compound	case	functional	remark	ω_max(Γ) [1/cm]	experiment
1T-PdSe₂	uniaxial strain ∥ [0001]: +2%, transverse dimensions constant	DFT (PBEsol)	without LO-TO splitting	224	unstrained PdSe2 (orthorhombic puckered pentagonal layered, Pbca): highest zone-centre phonon = 271.5 cm⁻¹ (300 K, Raman)